crystal; symmetry; case; method; remark; result; lab value
monoclinic Ca8Ir2Ga; C2/m, no. 12; 193Ir nuclear gamma resonance (NGR) spectrum; r²SCAN; -; "quadrupole splitting (Ir) -0.54 mm/s; field gradient Vzz (Ir) -3.20 ×10²¹ V/m²; field gradient's asymmetry (Ir) 0.75"; -
WMo2Se4S2; P3m1; electrons; r²SCAN+SOC; The undoped crystal's own electrons and holes change the coefficient by 10 μV/K or more up to 10¹⁸ per cm³ at 900 K, and the second set's often at heavier doping and lower temperature too. Those values hang on the gap, and on giving electrons and holes the same relaxation time. r2SCAN usually makes a gap too narrow. HSE06 gives these bands a gap of 1.13 eV; "highest power factor over relaxation time (300 K) 7.0 ×10¹⁰ W/(m K² s); highest power factor over relaxation time (600 K) 20 ×10¹⁰ W/(m K² s); highest power factor over relaxation time (900 K) 35 ×10¹⁰ W/(m K² s)"; -
NiPt3Al; Cmcm; -; r²SCAN+SOC; -; "orbital moments (spins along b, Ni) 0.016 μB; orbital moments (spins along c, Ni) 0.011 μB"; -
orthorhombic MoNiPt2; Pmmn, no. 59; -; r²SCAN; -; "field gradient Vzz (Pt) -3.88 ×10²¹ V/m²; field gradient's asymmetry (Pt) 0.46"; -
rhombohedral Au2Sb3; R-3m, no. 166; 197Au nuclear gamma resonance (NGR) spectrum; r²SCAN; -; "quadrupole splitting (Au) 0.36 mm/s; field gradient Vzz (Au) 3.39 ×10²¹ V/m²; field gradient's asymmetry (Au) 0.00"; -
rhombohedral YZr2Co9; R3m, no. 160; -; r²SCAN+SOC; -; magnetic anisotropy energy 0.17 meV per magnetic atom; -
monoclinic Rb3Np2PuS6; C2/m, no. 12; -; r²SCAN+rVV10 shifted to the HSE06 gap; -; "refractive index at long wavelengths 2.45; electronic permittivity 6.04; refractive index at 589 nm 2.23; birefringence at long wavelengths 0.500; birefringence at 589 nm 0.051; onset of direct absorption at 1 per μm 1.66 eV"; -
orthorhombic PrInO3; Pnma, no. 62; In interstitial, in the growth that favours it most; r²SCAN with HSE06 band edges; further charges may be stable; formation energy with Fermi level at valence band top (charge +2) 0.12 eV; -
orthorhombic SrPdP2; Cmcm, no. 63; -; r²SCAN; -; daylight through a 10 nm film 47 %; -
hexagonal Sr5P3F; P63/mcm, no. 193; -; HSE06+SOC; -; undoped Seebeck coefficient with scattering by density of states (900 K) 825 μV/K; -
cubic ZrB12(100)/orthorhombic ZnAs(100); -; -; r²SCAN+rVV10 with HSE06 band edges; this method failed a lab check: a barrier's change between two metals on one substrate; "electron barrier 0.74 eV; hole barrier 0.17 eV"; -
BaPt2Sb2; C2/m; -; r²SCAN+rVV10; -; "field gradient Vzz (Pt) 17.8 ×10²¹ V/m²; field gradient's asymmetry (Pt) 0.77"; -
Mg3Ga2Se6; R3; -; r²SCAN+rVV10; -; "rms displacement at 298 K (Mg, c) 0.130 Å; rms displacement at 298 K (Mg, perpendicular to c) 0.124 Å; rms displacement at 298 K (Ga, c) 0.109 Å; rms displacement at 298 K (Ga, perpendicular to c) 0.115 Å; rms displacement at 298 K (Se, c) 0.113 Å; rms displacement at 298 K (Se, perpendicular to c) 0.118 Å"; -
monoclinic Nb2IrSi2; C2/m, no. 12; 193Ir nuclear gamma resonance (NGR) spectrum; r²SCAN; -; "quadrupole splitting (Ir) 1.91 mm/s; field gradient Vzz (Ir) 11.5 ×10²¹ V/m²; field gradient's asymmetry (Ir) 0.71"; -
monoclinic Sr6PtAs2N; P21/c, no. 14; -; r²SCAN+rVV10; -; net magnetic moment 0.0 μB per atom; -
trigonal MnCo3Ga2; P-3m1, no. 164; -; r²SCAN+SOC; -; "magnetic anisotropy constant -0.11 MJ/m³; magnetic anisotropy energy -0.012 meV per magnetic atom"; -
rhombohedral GeTe; -; -; optB88-vdW; -; "isotropic shear modulus 23.6 GPa; isotropic Young's modulus 57.1 GPa; isotropic Poisson's ratio 0.211; elastic constant C11 85.2 GPa; elastic constant C12 17.2 GPa; elastic constant C13 19.4 GPa"; shear modulus = 20 GPa (resonant ultrasound spectroscopy at room temperature), Young's modulus = 50.9 GPa (resonant ultrasound spectroscopy at room temperature), Poisson's ratio = 0.27 (resonant ultrasound spectroscopy at room temperature)
tetragonal BaAuSn3; I4mm, no. 107; -; r²SCAN; -; "quadrupole coupling size (Au) 44.8 MHz; highest NQR line (Au) 22.4 MHz"; -
C10H14Cl2N4O7P2; C2/c; F on O's site, site 8f at 0.16 0.3 0.78, in equilibrium with the phases into which the crystal would decompose; r²SCAN+rVV10 with HSE06 band edges; further charges may be stable; formation energy with Fermi level at valence band top (charge +1) -0.71 eV; -
VCo2Ir; P4/mmm; -; r²SCAN+SOC; -; "magnetic anisotropy constant 0.12 MJ/m³; magnetic anisotropy energy 0.012 meV per magnetic atom"; -
orthorhombic CuRhSnS4; Imma, no. 74; -; HSE06+SOC; -; "undoped conductivity over relaxation time (a, 900 K) 0.00072 ×10¹⁸ per Ω m s; undoped conductivity over relaxation time (b, 900 K) 0.00075 ×10¹⁸ per Ω m s; undoped conductivity over relaxation time (c, 900 K) 0.00074 ×10¹⁸ per Ω m s"; -
orthorhombic La3AlO6; Cmc21, no. 36; substitutional N impurity at the O site, site 4a at 0 0.45 0.69, in the growth that favours it most; r²SCAN with HSE06 band edges; further charges may be stable; formation energy with Fermi level at valence band top (charge +1) 0.38 eV; -
hexagonal Sc3Mg3Pt2Au; P-62m, no. 189; -; r²SCAN; -; "quadrupole coupling size (Au) 181 MHz; highest NQR line (Au) 90.7 MHz"; -
H-phase Ti2AlN(0001)/tetragonal InGaSb2(100) [zincblende (110)]; -; -; r²SCAN+rVV10 with HSE06 band edges; this method failed a lab check: a barrier's change between two metals on one substrate; "electron barrier -0.19 eV; hole barrier 0.28 eV"; -
SrCrO3; I4/mcm; -; r²SCAN+U; -; "energy above hull 32 meV/atom; density 5.59 g/cm³"; -
monoclinic Ba3NF3; P21/m, no. 11; N-on-F antisite defect, site 2e at 0.01 0.25 0.11; r²SCAN with HSE06 band edges; further charges may be stable; transition level above valence band (-1/-2) 0.89 eV; -
Sr5Sn2As; I4/mcm; -; r²SCAN; -; "electrons per atom (filled shells, Sn 5s) 1.6; band centre from the valence band top (filled shells, Sn 5s) -6.80 eV; electrons per atom (filled shells, Sn 5p) 4.1; band centre from the valence band top (filled shells, Sn 5p) -1.33 eV; electrons per atom (filled shells, As 4s) 1.9; band centre from the valence band top (filled shells, As 4s) -9.87 eV"; -
trigonal BaPdIrO6; P312, no. 149; -; r²SCAN; -; "quadrupole coupling size (Ir) 210 MHz; highest NQR line (Ir) 105 MHz"; -
beta-VO(SO4); Pnma; at 600 K; r²SCAN+U; -; "frequency below which heat is carried in 100 nm grains (50%) 98 cm-1; frequency below which heat is carried in 100 nm grains (90%) 928 cm-1"; -
monoclinic AuSnSbTe3; P21/m, no. 11; 197Au nuclear gamma resonance (NGR) spectrum; r²SCAN+rVV10; -; "quadrupole splitting (Au) -1.10 mm/s; field gradient Vzz (Au) -9.09 ×10²¹ V/m²; field gradient's asymmetry (Au) 0.96"; -
orthorhombic CrRu5; Amm2, no. 38; -; r²SCAN+SOC; -; "magnetic anisotropy constant 0.12 MJ/m³; magnetic anisotropy energy 0.062 meV per magnetic atom"; -
BaTe; P63/mmc; I on Te's site, in the growth that favours it most; r²SCAN+rVV10 with HSE06 band edges; -; "formation energy with Fermi level at valence band top (charge +1) -1.78 eV; formation energy with Fermi level at valence band top (charge 0) 0.08 eV; formation energy with Fermi level at valence band top (charge -1) 2.11 eV"; -